Simulation summary

Calculations on half-Heusler TiCoSb (F-43m) with PBEsol yield a spin magnetic moment of Ti of 0.00 μ_B and a spin magnetic moment of Co of 0.00 μ_B.
With HSE06, we obtain for LuIr2 (Fd-3m) a unit-cell edge length a of 7.465 Å. When LuIr2 (Fd-3m) is measured, a = 7.453 Å (diffraction).
Calculations on InBr (Cmcm) with HSEsol yield a ΔE<sub>f</sub> of -0.69 eV/atom. Measurements on InBr (Cmcm) find a formation enthalpy of -175 kJ/mol, or -0.907 eV/atom (TlI type).
Calculations on alpha-BiB<sub>3</sub>O<sub>6</sub> (C2, No. 5) with LAK yield an elastic stiffness coefficient c<sub>33</sub> of 132 GPa, an elastic stiffness coefficient c<sub>44</sub> of 16.6 GPa and an elastic stiffness coefficient c<sub>66</sub> of 74.2 GPa.
With HSE06, we obtain for LiInS<sub>2</sub> (Pna2<sub>1</sub>, No. 33) a calculated minimum direct energy gap of 3.35 eV. Measurements on it find a band gap of 3.56 eV (295 K, optical transmittance).
Calculations on δ-CsPbI3 (Pnma) with rVV10 yield a calculated bandgap energy of 2.30 eV.
Calculations on CsCl-type ScCu with revTPSS yield a unit-cell edge length a of 3.218 Å. In the lab, it shows a = 3.257 Å (experimental lattice constant quoted from earlier work).
With r2SCAN+D4, we obtain for KYbW<sub>2</sub>O<sub>8</sub> (C2/c, No. 15) (remark: without LO-TO splitting) an ω<sub>max</sub>(Γ) of 939 1/cm.
Calculations on 3R-CuInO<sub>2</sub> with r2SCAN0 yield a ΔE<sub>f</sub> of -1.39 eV/atom.
Calculations on KB<sub>6</sub> (Pm-3m, No. 221) (r²SCAN-relaxed geometry) with HISS yield a calculated bandgap energy of 0.00 eV.
Calculations on Pb2(VO)3(SeO3)5 (Pnma) with B3LYP yield a unit-cell edge length a of 17.775 Å, a unit-cell parameter b of 10.907 Å and a lattice parameter c of 9.190 Å. In the lab, it shows a = 17.013, b = 10.71, c = 9.059 Å (293 K, diffraction, on the paper's own axes).
With PBEsol, we obtain for alpha-FeP4 (P21/c) a volume per atom of 14.0 A^3/atom. When FeP4 (C2221) is measured, the volume is 14.13 Å³/atom (diffraction).